vdW-DF-cx gives BaMg6Ag4 intermetallic in P-6m2 (shear strain of +2.25% between the [11-20] and [0001] directions) a density of states within about 0.4 eV of the Fermi level of 0.534 states/eV per atom, an energy relative to the unstrained cell of 0.561 meV/atom and a shear stress of 0.396 GPa.
PBEsol+DMFT predicts that FeRh2Ag intermetallic in P4/mmm (remark: not the ground state) has a largest lasting moment of a d shell in the paramagnet of 1.898 μB and a largest instantaneous moment of a d shell of 2.461 μB.
r2SCAN predicts that UCo2In intermetallic in Fm-3m (remark: doubtful) has a density of states within about 0.2 eV of the Fermi level of 1.155 states/eV per atom, a mean Fermi velocity of 1.777 10⁵ m/s, a spin polarisation near the Fermi level of -23.33 % and a largest spin moment on one atom of 1.470 μB.
r2SCAN+rVV10+SOC gives 1T-NbS2 (under an applied pressure of 2 GPa) a density of states within about 0.2 eV of the Fermi level of 0.584 states/eV per atom and a mean Fermi velocity of 4.615 10⁵ m/s.
optB88-vdW predicts that the aluminum tungsten oxide Al2W2O7 in C2/m has a density of states within about 0.4 eV of the Fermi level of 0.266 states/eV per atom.
PET-MAD-S 1.6 (machine-learned potential) gives AgAsNa2S4 in I-4 a formation energy of -0.7 eV per atom.
LDA gives TiPd2Cu4 intermetallic in C2/m a density of states within about 0.2 eV of the Fermi level of 0.413 states/eV per atom.
TM gives Ta3Ni4 intermetallic in I4/mmm (remark: doubtful: it includes the strain energy of another functional's geometry) a formation energy of -0.3 eV per atom.
r2SCAN gives CaLaZn intermetallic in I4mm a formation energy of -0.2 eV per atom.
PBEsol gives CoPt3 intermetallic in P4/nmm a volume of 14 Å³ per atom. Experiment gives CoPt3 (Pm-3m) a volume of 14.06 Å³/atom (diffraction).
PET-MAD-S 1.6 (machine-learned potential) gives LiVTe2 in P63/mmc (on the lattice of LiNbTe2) a bulk modulus of 38 GPa.
BLYP predicts that S4Sc5Si in I4/m has a volume of 19 Å³ per atom.
HSE06+D3 gives orthorhombic SiS2 in Ibam (-3% biaxial strain in the (010) plane) an onset of strong absorption (10 per μm) of 5.228 eV, a reflectance at 589 nm of 11.88 %, a refractive index at 589 nm of 2.052, an extinction coefficient at 589 nm of 0.000, a refractive index at 193 nm of 2.842 and an extinction coefficient at 193 nm of 0.346.
r2SCAN gives VPdAu intermetallic in Pmmm (+2% [001] uniaxial strain, lateral dimensions fixed) a mean distance to the nearest neighbour of 2.736 Å, a shortest distance from Pd to its first shell of neighbours of 2.700 Å and a longest distance from Pd to its first shell of neighbours of 2.907 Å.
HSE06 predicts that Sr2Ag2CoO2Se2 in I4/mmm (remark: doubtful) has a calculated band gap of 0.8 eV.
r2SCAN+D3(BJ) gives YbBr2 in P-3m1 a mean electron effective mass of 0.62 electron masses.
SevenNet-l3i5 (machine-learned potential) predicts that F2OPu2S in P-4m2 has a volume of 17 Å³ per atom.
HSE06 gives Mn2Fe3Pd2Ni3 intermetallic in P4/mmm (at the lattice parameters of Mn2Fe3Co2Ni3) a net magnetic moment of 1.9 μB per atom.
r2SCAN gives C3Ge2Sn5 in P3m1 a density of states within about 0.2 eV of the Fermi level of 0.162 states/eV per atom.
PBEsol gives the beryllium mercury sulfide BeHg3S4 in P-43m (under an applied pressure of 2 GPa) a volume of 22 Å³ per atom.
rev-vdW-DF2 gives Mo2S5TeW in P3m1 a shear modulus (Hill average) of 39.47 GPa, a Young's modulus (Hill average) of 95.65 GPa, an elastic constant C13 of 15.46 GPa, an elastic constant C33 of 47.76 GPa, an elastic constant C44 of 18.27 GPa and a Poisson's ratio (Hill average) of 0.212.
r2SCAN predicts that OsSn2 intermetallic in I4/mcm (uniaxially strained by +3% along [100]) (remark: doubtful: the cell's symmetry or starting geometry may have kept it from a lower structure) has a lattice constant c of 5.672 Å, a mean distance to the nearest neighbour of 2.816 Å, a shortest distance from Os to its first shell of neighbours of 2.816 Å, a longest distance from Os to its first shell of neighbours of 2.844 Å and a mean transverse strain of -0.816 %.
TPSS predicts that Mo2Mn intermetallic in I4/mmm (remark: not the ground state) has a net magnetic moment of 0.6 μB per atom.
PBEsol predicts that Y2Zn17 intermetallic in R-3m has a density of 7.399 g/cm³, a mean distance to the nearest neighbour of 2.581 Å, a lattice constant a of 8.818 Å, a lattice constant c of 12.89 Å and a mean distance from the Y site to its 19 nearest neighbours of 3.223 Å. When it is measured, a = 8.971, c = 13.139 Å (single crystal, single-crystal diffraction).